Calculated properties

## Zr3Sc3Ru2Au4 (I4/mmm)
DFT (PBEsol) results
remark: without LO-TO splitting
highest-frequency Γ mode without LO–TO splitting: 255 cm⁻¹

## MgPtNiZn (I-4m2)
v2-sregTM results
calculated band gap: 0.00 eV

## Co4CdInGe4 (C2/m)
HSE06 hybrid DFT results
V/N: 14.8 Å³ per atom

## PdAg (Pm-3m)
DFT (PBEsol) results
Poisson's ratio from the Hill-averaged bulk and shear moduli: 0.405

## CaPbMo2O8 (I-4)
PET-OMAD-S (machine-learned potential) results
modulus of rigidity (Hill average): 30.47 GPa
VRH Young's modulus: 80.27 GPa
highest phonon frequency at q = 0 for the cell used in the calculation: 857.4 cm⁻¹
ΔE_mix vs. I41/a CaMoO4 and I41/a PbMoO4: 8.823 meV/atom
Poisson's ratio from the Hill-averaged bulk and shear moduli: 0.317
longitudinal sound velocity vl (polycrystalline): 4.464 km s⁻¹

## Al4AsSbBi2 (P2/m), at 1.5 GPa
N12 results
V/N: 21.8 Å³ per atom

## TaRu4CN4 (P3m1), on the lattice of TaMo4CN4
HSE06 hybrid DFT results
average DOS within approximately ±0.2 eV of the Fermi level: 0.540 states/eV per atom

## Rb4OSe (P4/mmm)
DFT (PBEsol) results
V/N: 33.1 Å³ per atom

## TiRu2RhAl2 (Cmmm)
r2SCAN meta-GGA results
calculated band gap: 0.00 eV

## HfSnPt2Se8 (P2/m), +2.4% uniaxial strain along [100]
r²SCAN+D3(BJ) results
remark: without LO-TO splitting
highest-frequency Γ mode without LO–TO splitting: 236 cm⁻¹

## LuCuOTe (P4/nmm)
HSE06 hybrid DFT results
calculated band gap: 2.07 eV

## chalcopyrite AgGaS2, +1.5% uniaxial strain along [001]
r2SCAN meta-GGA results
static dielectric constant ε0: 9.1
experiment: unstrained AgGaS2 (I-42d): static permittivity 8.41 (average over crystal directions)